Computed values

With PBEsol, we obtain for Ga4YInAl4N10 (Pm) a ΔEf of -0.68 eV per atom.

Calculations on trigonal Ta3Mo3Al2C4 (P3m1) with MACE-MPA-0 (machine-learned potential) yield a single-crystal elastic constant C44 of 134.3 GPa.

With PBE+D3(BJ), we obtain for quartz-type GeO2(0001) surface (13.4 Å film) an electron affinity χ of 5.13 eV.

With r2SCAN+D3(BJ), we obtain for an isolated sheet of trigonal MoSeTe (P-3m1) (2 layers) (remark: doubtful) a hole eff. mass (directional harmonic avg.) of 0.701 m₀.

When SnO2 (P42/mnm) is measured, the band gap is 3.6 eV (300 K, optical). Calculations on tetragonal SnO2 (P4_2/nmc) with HSE06 yield a calculated smallest valence-to-conduction band gap at the same k-point of 2.334 eV.

Measurements on GaTe0.5Se0.5 (alloy, monoclinic, C2/m) find a band gap of 1.8 eV (nanostructure, photoluminescence). Calculations on an isolated sheet of monoclinic ordered GaTe0.5Se0.5 (Cm) (2 layers) with HSE06@PBE yield a calculated smallest valence-to-conduction band gap at the same k-point of 1.907 eV.

Experimentally, bulk Si3N4 (c (cubic), Fd-3m) has a band gap of 4.8 eV. With PBE0@PBE, we obtain for the (0001) surface of β-Si3N4 (P63/m) (5.9 Å film) a calculated smallest valence-to-conduction band gap at the same k-point of 4.377 eV.

With MACE-MPA-0 (machine-learned potential), we obtain for a neutral P-on-Ga antisite defect (PGa) (next to 1 As and 3 P) in CuPt-ordered GaP0.5As0.5 (R3m) (28-atom cell, from the pure elements) a formation energy E_f of 2.11 eV.

Calculations on orthorhombic ordered Cd0.25Mg0.75Se0.25Te0.25S0.5 (Pmm2) with PBEsol yield a crystal density of 3.592 g/cc, a mean nearest-neighbour distance of 2.529 angstrom, a lattice parameter a of 4.226 angstrom, a unit cell dimension b of 8.457 angstrom, a lattice constant c of 5.898 angstrom and a mean Te–neighbor distance (4 nearest neighbors) of 2.742 angstrom.

Calculations on Ba at the Rb position (BaRb) in cubic ordered K0.5Rb0.5Au (Fm-3m) (12.5% Ba) with r²SCAN yield a lattice parameter a of 8.023 angstrom, an avg. dopant–NN distance (8 neighbors) of 3.298 angstrom and an atomic volume change ΔΩ/Ω0 of -0.490 %.

With PBEsol, we obtain for a neutral vacant Ga site (VGa) (7-fold site) in cubic Pt3Ga7 (Im-3m) (40-atom cell) a mean radial shift ⟨Δr⟩ of the defect's first neighbours (negative if inward) of -0.016 angstrom and a maximum atomic displacement in the host lattice of 0.282 angstrom.

With PBE, we obtain for a slab model of the (001) surface of FeSb2 (about 8 Å thick, with Co for the outermost Fe) a work function of 4.36 eV.

With PBEsol, we obtain for a neutral H interstitial defect (H_i) in monoclinic Pb2AlNbO6 (Pm) (30-atom cell, from the pure elements) a formation energy E_f of 1.02 eV.

As measured, TiTe2 (1T-CdI2 type, P-3m1) has a work function of 5.5 eV ((001) face, very-low-energy electron diffraction). Calculations on an isolated sheet of 1T-TiTe2 (1 layer) with LDA yield a work function of 5.05 eV.

In experiments on Na2CO3 (C2/m), the refractive index is 1.535 (powder). Calculations on monoclinic Na2CO3 with PBE yield a mean high-frequency relative permittivity of 2.325 and a polarization-averaged long-wavelength refractive index of 1.525.

When K (Im-3m) is measured, the band gap is 0 eV (a metal, no gap). With PBE, we obtain for bcc K a calculated Eg of 0.00 eV.

Calculations on rhombohedral Mn2SbPSe6 (R3) with rVV10 yield a net spin moment of 0.80 μB per atom.

With HSE06, we obtain for 3C-SiC(1 1 0) surface (F-43m) (9.3 Å film, hydrogen-capped) an electron affinity χ of 2.74 eV.

Calculations on rhombohedral ordered GeTe0.5Se0.5(11-20) surface (R3m) (10.1 Å film) with PBE yield an electron affinity χ of 4.30 eV.

Calculations on rhombohedral CuInO2(11-20) surface (R3m) (5.2 Å film) with PBE yield a mean nearest-neighbour distance of 1.951 angstrom, a distance between the top and bottom atomic planes of the slab of 3.611 angstrom and a separation of the closest pair of atoms of 1.838 angstrom.

As measured, Fe0.6Ni0.4 (alloy, Fm-3m) has an ordered moment of 2.44 μB (polycrystal, for Fe, 298 K, disordered, neutron scattering). Calculations on Fe3Ni2 (C2/m) with LDA yield an average DOS within approximately ±0.4 eV of the Fermi level of 1.099 states/eV per atom, an electron spin polarization in an energy window around EF of -46.98 % and a maximum atom-resolved spin moment of 2.604 μ_B.

Calculations on N at the O position (NO) (site 1 of 2) in orthorhombic ordered Ge0.5Si0.5O2 (C222_1) (1 in 16) with WC yield a net spin magnetisation per cell of 1 μ_B and a maximum atom-resolved spin moment of 0.754 μ_B.

With r²SCAN, we obtain for Te at the I position (TeI) in a sheet of ZrPI (6.25% Te) (remark: doubtful) a work function of 6.68 eV.

Calculations on a neutral vacant Al site (VAl) (site 7 of 8) in orthorhombic Ti3MoAl8 (Imm2) (24-atom cell, from the pure elements) with PBE (remark: doubtful: it includes the strain energy of another functional's geometry) yield a formation energy E_f of 1.55 eV.